Simulation summary

rutile-type ZrO<sub>2</sub> (space group P4<sub>2</sub>/mnm) was studied in RPBE (remark: without LO-TO splitting), where its ω<sub>max</sub>(Γ) equals 731 cm-1. As measured, ZrO2 (monoclinic, P21/c) has a highest zone-centre phonon of 753 cm⁻¹ (powder, Raman spectroscopy). AgGaSSe (space group C2) (C2 ordering) was studied in DFT-HSE06 (remark: doubtful: it includes the strain energy of another functional's geometry), where its total energy with respect to the I212121-ordered phase equals 2.428 meV atom⁻¹. TiMoTe<sub>4</sub> (space group P-6m2) (+0.75% shear, axes [1-100] and [11-20]) was studied in rev-vdW-DF2, where its mean nearest-neighbour distance equals 2.754 angstrom, its shortest Mo–neighbor distance in the first coordination shell equals 2.744 angstrom and its d<sub>max</sub> from Mo to its first coordination shell equals 2.750 angstrom. Within DFT (LDA), AgScF<sub>4</sub> (space group R-3m) (using the NaScF<sub>4</sub> cell parameters) is found to have a calculated bandgap energy of 2.20 eV. TaPdGe (space group P4/nmm) was studied in DFT-r2SCAN, where its volumetric mass density equals 11.82 g/cc, its mean nearest-neighbour distance equals 2.618 angstrom, its lattice constant a equals 3.874 angstrom, its c-axis length equals 6.742 angstrom and its Ta-site bond length averaged over the 12 nearest neighbours equals 2.814 angstrom. Within MACE-MPA-0 (machine-learned potential), Ge<sub>3</sub>C (space group P-4m2) (remark: doubtful: it relaxed to a cell whose proportions differ from the given one's by over 8%; without LO-TO splitting) is found to have an ω<sub>max</sub>(Γ) of 478 cm-1. SnMoO<sub>5</sub> (space group Amm2) (at 10 GPa) was studied in MACE-MPA-0 (machine-learned potential), where its volume equals 13.7 Å3/atom. bulk Janus 3R-MoSSe (+3% [11-20] uniaxial strain) was studied in PBE+D3(BJ) (remark: without LO-TO splitting), where its ω<sub>max</sub>(Γ) equals 432 cm-1. Measurements on MoSSe (P3m1) find a highest zone-centre phonon of 442 cm⁻¹ (film, 1 layer, 10 K, Raman). Within HSE06@PBE, LaLuO<sub>3</sub> (space group P3m1) (uniaxial ε_[0001] = +1.6%, ε<sub>⊥</sub> = 0) is found to have a calculated bandgap energy of 5.95 eV. Measurements on LaLuO3 (Pnma) find an optical gap of 5.6 eV (at an unstated temperature, on a single crystal). Within DFT (LDA), ordered Sr<sub>0.5</sub>Ba<sub>0.5</sub>HfO<sub>3</sub> (space group P4/mmm) is found to have a volume of 13.5 Å3/atom. TaC (space group P6<sub>3</sub>/mmc) was studied in PET-OMat-S (machine-learned potential), where its volume equals 13.2 Å3/atom. In the lab, TaC (Fm-3m) shows a volume of 11.04 Å³/atom (diffraction). Within PET-OMat-S (machine-learned potential), V<sub>3</sub>W<sub>4</sub>N<sub>7</sub> (space group P3m1) (+0.8% [0001] uniaxial strain) is found to have a volume of 9.7 Å3/atom.